Crystal  Space group  Case  experimental value  Theory  Remark  Result
cubic lanthanum sesquioxide  -  -  La2O3 (P-3m1): formation enthalpy -1797 kJ/mol  DFT-PBE  doubtful: it includes the strain energy of another functional's geometry  ΔHf -3.47 eV per atom
PbSnSSe  Amm2  -  -  DFT (LDA)  doubtful  conduction-band effective mass 0.12 m_0
LiBiZr2O6  P4/mmm, no. 123  -  -  DFT-HSE06  -  computed electronic band gap 3.06 eV
Ga3AlN2P2  Cm  -0.8% uniaxial strain along [010]  -  DFT-PBEsol  -  computed electronic band gap 0.00 eV
Y3Sc2AlN6  P3m1, no. 156  -  -  DFT-r2SCAN  -  mean atomic volume 12.5 Å³/atom
2H-MoTe2  P63/mmc  -1.5% biaxial strain in the (0001) plane  -  optB88-vdW  -  E(ε) − E(0) 5.449 meV atom⁻¹; mean biaxial stress (tension positive) -2.299 GPa
aluminum orthotantalate  Cmc2_1, no. 36  under 5 GPa  -  DFT-PBEsol  doubtful  conduction-band effective mass 2.05 m_0
brannerite-type ZnV2O6  C2/m  at 6 GPa  ZnV2O6 (C2/m) at ambient pressure: band gap 2.09 eV (powder, diffuse reflectance)  DFT-r2SCAN  -  computed electronic band gap 2.32 eV